Calculated properties

Formula & System & Functional & Static dielectric constant & experimental value \\
\hline
chalcopyrite CuAlSe2 & -1% biaxial strain in the (100) plane & r2SCAN meta-GGA & 8.8 & unstrained CuAlSe2 (I-42d): static permittivity = 8.28 (in the basal plane, polarised infrared reflectivity) \\